Calculated properties

* rock-salt RbCl (Fm-3m), at 0.5 GPa: MS2 (remark: without LO-TO splitting) highest optical phonon frequency at Γ 124 1/cm [observed: RbCl (Fm-3m): highest zone-centre phonon 118 cm⁻¹ (film, far-infrared transmission)]